Simulation summary

C49 TiSi2 (Cmcm), no spin by r²SCAN => enthalpy of formation -0.55 eV/atom; vs lab value: TiSi2 (Fddd): formation enthalpy = -170.9 kJ/mol (powder, high-temperature calorimetry)
monoclinic Ni2Cr2Se5 (C2/m) by r2SCAN+rVV10 => enthalpy of formation -0.60 eV/atom
tetragonal W5Si2 (I4/mmm) by r²SCAN => enthalpy of formation 0.11 eV/atom
orthorhombic BiMnRhSe4 (Pnma) by r2SCAN+rVV10 => enthalpy of formation -0.56 eV/atom